First-principles data

| compound | symmetry | system | method | remark | calculated band gap [eV] | measured |
|---|---|---|---|---|---|---|
| Pd$_{3}$Cu | P6$_{3}$/mmc | - | OFR2 | - | 0.00 | - |
| zinc-blende BePo(110) | - | 6.2 Å thick | LAK | - | 1.34 | - |
| MgAl$_{2}$GeO$_{6}$ | C2/c | - | HISS | - | 5.57 | - |
| Co2V2O7 | C2/m | - | r²SCAN+rVV10 | - | 0.93 | - |
| AgInSe$_{2}$O$_{8}$ | C2/m | - | HSE06 | - | 2.96 | - |
| Y$_{8}$FeSb$_{3}$TeSe$_{3}$ | C2/m | - | SG4 | - | 0.00 | - |
| Ba3Y2O6 | I4/mmm | - | HSE06 | - | 4.01 | - |
| BaSr2O3 | Immm | (100) surface, 5.5 Å film | HISS | - | 2.49 | - |
| SrIr$_{4}$Ga$_{2}$Ge$_{4}$ | - | thin film exposing the (001) face, thickness ≈ 9 Å, indices referred to the ordered cell, Pb substituted for the outermost Ge | HSE06 | - | 0.00 | - |
| SrCaCu$_{4}$O$_{4}$ | I$\bar{4}$m2 | - | B3LYP | - | 3.51 | - |
| TiAlMo$_{12}$ | P2/m | - | PBEsol | - | 0.00 | - |
| TiAlBr$_{5}$Cl | P1 | - | PBEsol+DMFT | - | 0.47 | - |
| Y$_{2}$Sc$_{2}$Ge$_{2}$N(100) | I4/mmm | 10.6 Å thick | HSE06 | - | 0.00 | - |
| ZrPd$_{2}$O$_{6}$(11$\bar{2}$0) | P$\bar{3}$1m | 10.2 Å thick | HISS | - | 2.60 | - |
| NaBC(11$\bar{2}$0) | P6$_{3}$/mmc | 5.6 Å thick | r²SCAN+D3(BJ)-ATM | - | 1.22 | - |
| corundum-type V$_{2}$O$_{3}$(10$\bar{1}$1) | R$\bar{3}$c | 6.0 Å thick | r2SCAN | doubtful: the gap is so narrow that the bands may be crossed or inverted | 0.03 | bulk V2O3 (C2/c): band gap = 0.6 eV (at an unstated temperature) |
| Cu$_{2}$Al | - | thin film exposing the (10$\bar{1}$0) face, approximately 11 Å thick, {211} in cubic notation | HSE06 | - | 0.00 | - |
| Rh$_{2}$Ni$_{3}$ | - | thin film exposing the (001) face, approximately 13 Å thick, {110} in cubic notation, with cobalt replacing the outermost nickel | HSE06 | - | 0.00 | - |
| TlF3 | Pnma | (010) surface, 10.6 Å film | HSE06 | - | 3.49 | - |
| Pb$_{5}$SSe$_{4}$ | Immm | - | HSE06 | - | 0.79 | - |
| TaMnCo$_{2}$(110) | Fm$\bar{3}$m | 8.3 Å thick | vdW-DF-C09 | - | 0.00 | - |
| WTi3Mo2C6 | C2/m | (100) surface, 4.6 Å film | HSE06 | - | 0.00 | - |
| B$_{8}$P$_{2}$As$_{2}$BiSb$_{3}$ | Pm | - | revTPSS | - | 0.28 | - |
| CsClF$_{2}$ | Pnnm | - | HSE06 | - | 5.92 | - |